{"formula": "hafnium niobium nitride HfNb3N2", "sg": "P4mm, no. 99", "case": "same cell size and shape as HfW3N2", "xc": "PET-OMat-S (machine-learned potential)", "Voigt–Reuss–Hill shear modulus [GPa]": 111.6, "VRH-averaged elastic modulus E [GPa]": 298.4, "second-order elastic constant C11 [GPa]": 448.3, "second-order elastic constant C12 [GPa]": 259.3, "second-order elastic constant C13 [GPa]": 218.4, "second-order elastic constant C33 [GPa]": 454.5}
{"formula": "tin vanadium molybdenum sulfide SnVMoS6", "sg": "P3m1, no. 156", "xc": "r²SCAN+rVV10", "electronic DOS in a window of about ±0.2 eV centered on the Fermi energy [states/eV per atom]": 0.289, "spin polarization around the Fermi energy [%]": 52.08, "largest atomic spin magnetic moment [Bohr magnetons]": 1.289}
{"formula": "ZrVSnS6", "sg": "P3m1", "xc": "optPBE-vdW", "largest atomic spin magnetic moment [Bohr magnetons]": 1.157}
{"formula": "Co2Ni2Cu3", "sg": "Imm2", "case": "at 8 GPa", "xc": "HSE06", "magnetization M [Bohr magnetons per atom]": 0.74}
{"formula": "RuIr intermetallic", "sg": "Pmma, no. 51", "xc": "PET-OMat-S (machine-learned potential)", "ΔEf [eV/atom]": -0.05}
{"formula": "h-zirconium ruthenium phosphide", "sg": "P-62m, no. 189", "case": "(11-20) biaxial strain, ε = +1%", "xc": "LDA", "calculated band-gap energy [eV]": 0.00, "expt.": "unstrained ZrRuP (P-62m): band gap 0 eV (a metal, no gap)"}
{"formula": "Co2Ag3Al3 intermetallic", "sg": "P4/mmm, no. 123", "case": "P = 5 GPa", "xc": "r²SCAN+rVV10", "calculated band-gap energy [eV]": 0.00}
{"formula": "hafnium zirconium molybdenum silicide HfZr3Mo2Si4", "sg": "Amm2, no. 38", "case": "(001) biaxial strain, ε = -1%", "xc": "r2SCAN", "longest Si bond length in the first coordination shell [angstrom]": 2.781, "relative change in the (001) interplanar spacing [%]": 0.648}